Computed values

## aluminum monosulfide (AlS) [No. 160]
r2SCAN+rVV10 results
G-modulus: 22 GPa
modulus of elasticity in tension: 54 GPa

## hexagonal rubidium hexafluoromanganate(IV)
r2SCAN+U results
cell volume per atom: 16.1 Å^3/atom
measured: volume 15.67 Å³/atom (diffraction)

## Cr₃In₂O₈ [No. 5]
HSE06 results
remark: the magnetic order is undecided
largest atom-resolved magnetic moment: 2.43 μB
saturation magnetization: 0.00 T
energy gain of the FM state over the most stable alternative spin configuration: -24 meV per magnetic atom

## Hg₂MgSe₃ [No. 36]
r2SCAN+U results
bulk modulus B: 49 GPa